Calculated properties

- KAuS3 (space group C2/c, #15), neutral missing potassium atom (V_K), 30-atom supercell, referenced to the pure elements: r2SCAN meta-GGA defect formation energy 3.5 eV
- AlSeI (space group C2/m): r²SCAN+D3(BJ) lattice constant a 14.96 Å, lattice constant b 3.912 Å, lattice constant c 7.129 Å
- ZnGa2Se4 (space group P-42m), Bi substituting for Se, 1 in 16: HLE17 net spin moment of the cell 0.993 μB, largest spin moment on one atom 0.384 μB
- Co3PtNi2(11-20) (space group P3m1, #156), thickness t = 6.4 Å: DFT (PBEsol) net moment 1.2 μB per atom
- Ru2PtGa4 (space group I4/mmm, #139), neutral ruthenium-on-gallium antisite (Ru_Ga), supercell size: 28 atoms: r2SCAN meta-GGA density of states within about 0.4 eV of the Fermi level 0.492 states/eV per atom
- Mg5PdCu4 (space group P4/mmm, #123): PET-OMat-S (machine-learned potential) lowest optical phonon at the zone centre (negative if imaginary) 65.29 cm⁻¹
- Ca2CuO3 (space group Immm, #71): HSE06 hybrid DFT density of states within about 0.4 eV of the Fermi level 0.098 states/eV per atom
- Ti4CO5 (space group P-1), neutral O vacancy (site 3 of 3), 30-atom cell, from the pure elements: SevenNet-l3i5 (machine-learned potential) defect formation energy 5.1 eV
- Nb2GaC MAX phase (space group P63/mmc): DFT-LDA density of states within about 0.4 eV of the Fermi level 0.408 states/eV per atom
- CaAlAsO (space group P63mc, #186): r²SCAN+D3(BJ) (remark: doubtful) mean electron mass 0.32 electron masses
- GaSF (space group P3m1, #156), two-dimensional crystal, layer number N = 1: r2SCAN meta-GGA (remark: doubtful: it includes the strain energy of another functional's geometry) energy of formation -1.5 eV per atom
- CsHgBiF6 (space group P312, #149): HSE06 hybrid DFT lattice constant a 6.294 Å, lattice constant c 6.230 Å
- orthorhombic SrSnO3 (space group Pnma, #62), substitutional calcium on the strontium site (Ca_Sr), 1 out of 8: HSE06 hybrid DFT computed widest gap near the Fermi level 3.666 eV, computed gap between filled and empty levels 3.666 eV [measured: undoped SrSnO3 (Pnma): band gap = 4.1 eV]
- L12 Pt3Ag (space group Pm-3m), Re substituting for Pt, 1 in 24: OFR2 (remark: doubtful: it includes the strain energy of another functional's geometry) substitution energy 0.6 eV
- SrCrNiP2 (space group I-4m2, #119), neutral missing strontium atom (V_Sr), 25-atom supercell, referenced to the pure elements: MACE-MPA-0 (machine-learned potential) defect formation energy 2.8 eV
- Mg2C3 (space group C2/m, #12), substitutional zinc on the magnesium site (Zn_Mg), 1 out of 24: HISS computed widest gap near the Fermi level 2.680 eV, computed gap between filled and empty levels 2.680 eV